Q: What does PET-MAD-S 1.6 (machine-learned potential) give for monoclinic Pb2Ag5Li (Pm, #6) (remark: without LO-TO splitting)?
A: The top optical phonon is 275 cm⁻¹.

Task: estimate the r2SCAN+D3(BJ) result for monoclinic VO4 (C2/c, #15).
Answer: volume 11.4 Å³ per atom

Task: estimate the rev-vdW-DF2 result for rhombohedral Ga2PI (R3m, #160).
Answer: energy of formation -0.24 eV per atom

Q: What does DFT (PBEsol) give for rhombohedral ordered Ga0.2Al0.8As (R3m, #160) (in the GaAl4P5 lattice) (remark: without LO-TO splitting)?
A: The top optical phonon is 428 cm⁻¹.

Q: What does PBE+D3(BJ) give for hexagonal ordered W0.5Mo0.5Se2 (P-6m2, #187) (under biaxial strain of +2.4% in the (0001) plane, other dimensions fixed) (remark: doubtful)?
A: The mean electronic relative permittivity is 13.79 and the long-wavelength refractive index (mean over directions) is 3.714.

Q: What does SCAN give for wurtzite AlN (P63mc, #186)?
A: The volume is 10.4 Å³ per atom.
When AlN (P63mc) is measured, the volume is 10.43 Å³/atom (diffraction).

Q: What does DFT (PBEsol) give for tetragonal ordered BaZr0.5Ti0.5O3 (P4/mmm, #123) (-1.5% axial strain in the [110] direction)?
A: The mean transverse strain is 0.378 %.

Task: estimate the DFT (PBEsol) result for YGa2Al3N6 (P3m1) (+1% biaxial strain in the (11-20) plane) (remark: doubtful).
Answer: hole mass (harmonic mean over directions) 0.547 m_e